First-principles data

[PBE] Hf₅SiN₈ (F4̄3m): hole conductivity effective mass (directional harmonic mean) = 0.721 mₑ, shear modulus (VRH average) = 107.0 GPa, VRH-averaged elastic modulus E = 277.0 GPa, elastic stiffness constant C12 = 154.3 GPa, elastic stiffness constant C44 = 109.1 GPa
[PBEsol] In3GaTe2Se2, sheet, +1% uniaxial strain in its plane, at right angles to a shortest lattice vector (remark: doubtful): ionization energy = 5.62 eV
[GFN1-xTB (tight binding)] fcc Pd: atomic volume = 15.8 Å³/atom [observed: volume 14.71 Å³/atom (diffraction)]
[PBEsol] barium lead niobium oxide Ba₃PbNb₂O₉ (P6₃/mmc), biaxially strained by -0.5% in the (0001) plane: atomic volume = 16.4 Å³/atom
[PBE+D3(BJ)] Hf2S3Se (P3m1): atomic volume = 22.1 Å³/atom
[PBEsol] gallium aluminum nitride Ga₂AlN₃ (P3m1): atomic volume = 11.1 Å³/atom
[LDA] strontium zinc nitride Sr₂ZnN₂ (I4/mmm) (remark: doubtful): hole conductivity effective mass (directional harmonic mean) = 0.744 mₑ
[PBE] CdZnO2 (P4/mmm): E_form = -1.05 eV per atom
[LDA] intermetallic TiAl (R3̄m): E_form = -0.20 eV per atom [observed: TiAl (P4/mmm): formation enthalpy -75 kJ/mol]
[PBE] intermetallic TiCoPtAl (Pmmm), biaxially strained by -1.6% in the (001) plane: magnetic moment per atom = 0.23 μ_B/atom
[PBE] MgPt3N3F3 (Pm): shortest Pt–neighbor distance in the first coordination shell = 1.811 Å, maximum first-shell Pt–neighbour separation r_max = 2.117 Å
[WC] SnGeS2Se2, sheet, +1% uniaxial strain along a shortest lattice vector: CBM depth below vacuum = 5.64 eV